First-principles data

## ordered Sn0.25Si0.75Se2 (P-4)
WC results
theoretical smallest valence-to-conduction band gap at the same k-point: 1.569 eV

## SiCO4 (P21), -2.4% (001) biaxial strain
DFT (PBEsol) results
theoretical smallest valence-to-conduction band gap at the same k-point: 6.343 eV

## defect chalcopyrite CdGa2Te4 (I-4), +3.6% (001) biaxial strain
DFT (PBE) results
theoretical smallest valence-to-conduction band gap at the same k-point: 1.133 eV

## ordered Zn0.75Hg0.25Te (P-43m), at 2 gigapascals
HSE06@PBE results
theoretical smallest valence-to-conduction band gap at the same k-point: 1.713 eV

## NaAuC2N2 (R-3)
PBEsol+D3(BJ) results
theoretical smallest valence-to-conduction band gap at the same k-point: 1.317 eV

## cubic BaCl2 (Fm-3m), -0.75% [001] uniaxial strain
DFT (PBE) results
theoretical smallest valence-to-conduction band gap at the same k-point: 5.609 eV

## CdSSe4 (Pmn21)
PBE0@PBE results
theoretical smallest valence-to-conduction band gap at the same k-point: 2.120 eV

## ordered In0.75Ga0.25P (P-43m), -3% uniaxial deformation along [111], cell otherwise fixed
PBE0@PBE results
theoretical smallest valence-to-conduction band gap at the same k-point: 2.343 eV
experiment: In0.75Ga0.25P (P63mc): band gap 1.6 eV (nanostructure, 10 K, photoluminescence assigned to band-to-band emission)

## wurtzite AlN (P63mc), +2% (0001) biaxial strain
GLLB-SC results
theoretical smallest valence-to-conduction band gap at the same k-point: 5.728 eV
experiment: unstrained AlN (2H, P63mc): band gap 6.2 eV (direct)

## CaCd2As2 (P-3m1), -1.5% biaxial strain in the (0001) plane
PBE+D3(BJ) results
theoretical smallest valence-to-conduction band gap at the same k-point: 0.220 eV

## La2YAlO6 (Pm)
DFT (PBE) results
theoretical smallest valence-to-conduction band gap at the same k-point: 3.449 eV

## ordered ZnSe0.4Te0.6 (R3m)
HSE06 hybrid DFT results
theoretical smallest valence-to-conduction band gap at the same k-point: 1.431 eV

## Ga7Te10 (R32), +1.2% [1-100] uniaxial strain
HSE06@PBE results
theoretical smallest valence-to-conduction band gap at the same k-point: 1.611 eV

## Cu3TaSe2S2 (Cmm2)
PW91 results
theoretical smallest valence-to-conduction band gap at the same k-point: 2.129 eV

## zinc-blende BP (F-43m), -1.5% (111) biaxial strain
GW (G0W0@PBE) results
theoretical smallest valence-to-conduction band gap at the same k-point: 4.076 eV
experiment: BP (F-43m): smallest direct gap 4.25 eV (film, photo- and electroreflectance)

## In2O3 (C2/c)
DFT (PBEsol) results
theoretical smallest valence-to-conduction band gap at the same k-point: 1.270 eV
experiment: In2O3 (Ia-3): band gap 2.7 eV